First-principles data

At the r2SCAN meta-GGA level, CrCu2ScN [P4/mmm] (remark: doubtful) shows an energy of formation of 0.07 eV/atom. According to r2SCAN meta-GGA, Zn2MgSSe2 [I-4m2, No. 119] (+3% biaxial strain in (100), no Poisson relaxation) has a computed band gap of 2.14 eV. According to r2SCAN meta-GGA, ScTlSnBr6 [P312] (+0.75% uniaxial strain along [1-100]) has a mean transverse strain of -0.354 %. At the DFT (PBEsol) level, In3P2As [P-4m2, No. 115] shows a lowest optical phonon at the zone centre (negative if imaginary) of 41.07 cm⁻¹, a mean lattice thermal conductivity at 300 K of 26.38 W/(m K), a lattice thermal conductivity across the c axis at 300 K of 28.65 W/(m K), a lattice thermal conductivity along the c axis at 300 K of 21.86 W/(m K) and a mean lattice thermal conductivity at 300 K with a single isotope of each element of 26.46 W/(m K). According to r2SCAN meta-GGA, GaInS2Te [Cc, No. 9] has a density of 4.290 g/cm³, a mean distance to the nearest neighbour of 2.400 Å, a lattice constant a of 10.53 Å, a lattice constant b of 10.43 Å, a lattice constant c of 7.229 Å and a β of the conventional cell of 132.8 °. According to DFT (PBEsol), NbTa5C4 [P4/m, No. 83] (pressurized to 6 GPa) has a density of states within about 0.2 eV of the Fermi level of 0.404 states/eV per atom. At the r2SCAN+SOC level, Pd2Co2Sr3BaN2 [Fmmm, No. 69] (biaxially strained by -0.5% in the (010) plane) shows a volume of 20.7 Å³/atom. According to optB88-vdW, BaO3 [Aea2, No. 41] (pressurized to 10 GPa) has a lowest optical phonon at the zone centre (negative if imaginary) of -67.82 cm⁻¹. At the DFT (PBEsol) level, Rb4Na2PAs [P-6m2] (remark: doubtful: the gap is so narrow that the bands may be inverted) shows a mean electron mass of 0.10 m_e. According to r2SCAN meta-GGA, Pt4W [I4/m, No. 87] has an energy of formation of -0.28 eV/atom. According to r2SCAN meta-GGA, SnIn2Au2Sb [R3m, No. 160] has a density of states within about 0.2 eV of the Fermi level of 0.306 states/eV per atom, a Drude plasma energy (mean over directions) of 5.740 eV, a Drude plasma energy (in the basal plane) of 5.827 eV, a Drude plasma energy (along c) of 5.563 eV, a resistivity times mean free path, ρλ (mean over directions) of 15.47 10⁻¹⁶ Ω m² and a resistivity times mean free path, ρλ (in the basal plane) of 15.09 10⁻¹⁶ Ω m². According to AM05, SnCa3Se4 [P4/mmm, No. 123] (biaxially strained by -1.6% in the (001) plane) has a volume of 25.5 Å³/atom. At the r2SCAN meta-GGA level, Heusler ScPd2Sn [Fm-3m] shows an energy of formation of -0.90 eV/atom. At the DFT (PBEsol) level, Rh3Pt3Au2Zn4 [I4/mmm] (remark: without LO-TO splitting) shows a top optical phonon of 245 cm-1. At the OFR2 level, NiLaCa2Ba [P4/mmm, No. 123] shows a density of states within about 0.4 eV of the Fermi level of 0.948 states/eV per atom. According to r2SCAN meta-GGA, Bi2S3 [R-3c, No. 167] (-0.8% [0001] uniaxial strain) has a volume of 27.8 Å³/atom. Experimentally, unstrained Bi2S3 (Pnma) has a volume of 25.35 Å³/atom (diffraction).